First-principles data

With r2SCAN+rVV10, we obtain for NaCrGeSe₃ (space group #11) a net magnetic moment of 0.50 μB/atom.
Calculations on rubidium copper manganese sulfide (Rb₂CuMnS₄) (space group #70) with r2SCAN+rVV10 yield a net magnetic moment of 0.25 μB/atom.
Calculations on cerium scandium chloride (CeScCl₅) (space group #11) with r2SCAN+U yield a net magnetic moment of 0.29 μB/atom.
Calculations on cerium palladium arsenide (CePd₂As₂) (space group #139) with r2SCAN yield a net magnetic moment of 0.18 μB/atom. In experiments on it, the saturation moment per atom is 0.4 μB (tetragonal ThCr2Si2-type, single crystal, in a saturating field, 2 K, isothermal magnetisation).